Calculated properties

We ran DD-RSH-CAM on a Cl-for-I substitution in RbAgI2 (I-4m2) (1 in every 18 substituted) and found that its computed widest gap in the density of states around EF is 4.505 eV and its computed energy gap between occupied and unoccupied states is 4.505 eV.
When Hf substituting for Zr (14-fold site) in ZrCoSi2 (Immm) (1 in 8) is calculated with DFT (r2SCAN), the substitution energy is 0.36 eV.
When a Ni-for-Fe substitution in FeAl6 (Cmcm) (1 in every 4 substituted) is calculated with MS-B86bl, the density of electronic states g(E) within roughly 0.4 eV on either side of the Fermi level is 0.376 states/eV per atom.
When the (11-20) face of YSiO (R-3m) (5.6 Å thick layer) is calculated with EV93, the computed bandgap is 0.00 eV.
When In4Al4As5Sb3 (Cm) is calculated with DFT (r2SCAN), the lattice constant a is 28.16 Å, the b is 4.283 Å and the c is 7.428 Å.
We ran DFT (r2SCAN) on CaAu2Zn2Ga2 (R-3m) and found that its density of electronic states g(E) within roughly 0.4 eV on either side of the Fermi level is 0.344 states/eV per atom.
When In3P2As (C2) is calculated with RS-DDH, the computed widest gap in the density of states around EF is 0.873 eV and the computed energy gap between occupied and unoccupied states is 0.873 eV.
When Fe2CoPt3 (P2/m) is calculated with EAM (force field), the average volume per atom is 12.8 Å³ per atom.
We ran vdW-DF-cx on a Cd-for-Ga substitution in InGaAlSb3 (P2) (1 in every 4 substituted) and found that its computed energy gap between occupied and unoccupied states is 0.000 eV.
When C substituting for N (next to 4 In and 2 Sc) in Sc3In2AlN6 (P2/m) (16.7% C) is calculated with hybrid DFT (HSE06) (remark: doubtful), the computed widest gap in the density of states around EF is 0.466 eV.
We ran DD-r2SCANH on a Sb-for-Al substitution (4-fold site) in sillimanite (Al2SiO5) (1 in every 8 substituted) and found that its computed widest gap in the density of states around EF is 5.885 eV and its computed energy gap between occupied and unoccupied states is 5.885 eV. Measurements on undoped Al2SiO5 (Pnma) find a band gap of 9.1 eV (single crystal, XPS valence edge plus core-level electron energy loss onset).
We ran DFT-PBEsol on an Al-for-Mo substitution (site 2 of 2) in beta′-molybdic oxide (1 in every 8 substituted) (remark: doubtful: the cell isn't fully relaxed) and found that its computed widest gap in the density of states around EF is 0.750 eV and its computed energy gap between occupied and unoccupied states is 0.112 eV. In the lab, undoped MoO3 (Pnma) shows an optical gap of 3.05 eV (direct edge, optical spectra).
When Mn substituting for V in NbVP (P31m) (1 in 9) is calculated with hybrid DFT (HSE06), the density of electronic states g(E) within roughly 0.4 eV on either side of the Fermi level is 0.353 states/eV per atom.
We ran DFT (r2SCAN) on an As-for-Al substitution in elpasolite Rb2NaAlF6 (1 in every 4 substituted) and found that its substitution energy is 7.82 eV.
When a neutral Cu-on-Ni antisite defect (next to 2 Cu and 10 Ni) in Ni8Cu3 (C2/m) (periodic cell with 33 atoms) is calculated with DFT (r2SCAN), the average outward displacement of the defect's nearest neighbors is 0.013 Å and the largest atomic shift in the host crystal is 0.022 Å.
We ran MACE-MPA-0 (machine-learned potential) on the (11-20) surface of Co5Pd3 (R3m) (5.2 Å film) and found that its surface energy σ is 1.80 J m⁻².
We ran DFT-PBEsol on NiCr2O4 (I41/amd) (remark: doubtful: the cells may be in different spin or electronic states, so their differences needn't come from the stated change) and found that its density of electronic states g(E) within roughly 0.4 eV on either side of the Fermi level is 0.509 states/eV per atom, its DOS spin polarization near EF is 96.87 % and its highest spin magnetic moment among all atomic sites is 2.369 μ_B. Experiment gives NiCr2O4 (Fddd) an ordered moment of 1.83 μB (for Ni, 2 K, neutron powder diffraction).
We ran hybrid DFT (HSE06) on the (101) face of ThP2S6 (P42/m) (11.3 Å thick layer) and found that its computed bandgap is 3.06 eV.
We ran DFT-PBEsol on the (11-20) face of Rb2MgFeH6 (P-3m1) (11.9 Å thick layer) and found that its surface energy σ is 0.32 J m⁻².
When MgMo2Ni2Rh (I4mm) is calculated with MACE-MPA-0 (machine-learned potential), the Voigt–Reuss–Hill shear modulus is 73.54 GPa, the E_Hill is 189.5 GPa, the ω_max(Γ) of the simulation cell is 357.3 cm-1, the excess enthalpy over a mechanical mixture of P4/mmm MgMo2Rh3 and P4/mmm MgMo2Ni3 is 4.291 meV per atom, the Poisson's ratio (Voigt–Reuss–Hill average) is 0.288 and the polycrystalline longitudinal sound velocity is 5.333 km/s.
We ran hybrid DFT (HSE06) on the (100) surface of GdScGe (I4/mmm) (4.2 Å film) and found that its work function φ is 3.08 eV.
We ran DFT-PBEsol on a Cu-for-Zn substitution (site 2 of 3) in Ba2Zn4AlSn3 (C222) (1 in every 12 substituted) and found that its density of electronic states g(E) within roughly 0.4 eV on either side of the Fermi level is 0.313 states/eV per atom.
When a slab model of the (100) surface of SrIn2Bi (thickness ≈ 10 Å, indices referred to the ordered cell, Al substituted for the outermost In) is calculated with hybrid DFT (HSE06), the work function φ is 4.08 eV.
We ran DFT-PBEsol on YMnAlS4 (Imma) (remark: not the ground state) and found that its lattice constant a is 7.409 Å, its b is 7.475 Å and its c is 10.44 Å.
We ran DFT (r2SCAN) on a neutral Co-on-Ir antisite defect in Ta4IrCo (P4/mcc) (periodic cell with 24 atoms) and found that its density of electronic states g(E) within roughly 0.4 eV on either side of the Fermi level is 0.853 states/eV per atom.
When the (110) face of MoIr5 (C2/m) (10.4 Å thick layer) is calculated with DFT-PBEsol, the computed bandgap is 0.00 eV.
We ran hybrid DFT (HSE06) on a Ga-for-Sn substitution in ordered BaZnGe0.5Sn0.5 (P-6m2) (1 in every 4 substituted) (remark: doubtful: the average over energy may be far from the value at the Fermi level itself, and can even change the other way) and found that its density of electronic states g(E) within roughly 0.4 eV on either side of the Fermi level is 0.231 states/eV per atom.
We ran HISS on Ta3RuSe8 (Cm) and found that its density of electronic states g(E) within roughly 0.4 eV on either side of the Fermi level is 0.331 states/eV per atom.
We ran DFT (r2SCAN) on SrLaCo2O5 (P4/mmm) and found that its total magnetic moment per atom is 0.65 μB per atom.
We ran DFT (r2SCAN) on Rb2CdO2 (Pbcn) and found that its lattice constant a is 10.61 Å, its b is 6.394 Å, its c is 6.294 Å, its ρ is 4.907 g cm⁻³, its average nearest-neighbor distance is 2.434 Å and its closest atom–atom distance is 2.202 Å. In experiments on it, a = 10.45 Å (X-ray diffraction, on the paper's own axes).
When a Co-for-Al substitution in A15 V3Al (1 in every 8 substituted) is calculated with DFT-PBEsol, the density of electronic states g(E) within roughly 0.4 eV on either side of the Fermi level is 1.369 states/eV per atom, the cell spin magnetic moment is 0.000 μ_B and the highest spin magnetic moment among all atomic sites is 0.000 μ_B.
We ran HSE06+D3(BJ) on Ga substituting for Si in SiS2 (P21/c) (1 in 12) and found that its computed widest gap in the density of states around EF is 3.131 eV, its computed energy gap between occupied and unoccupied states is 0.574 eV, its cell spin magnetic moment is 1 μ_B and its highest spin magnetic moment among all atomic sites is 0.457 μ_B.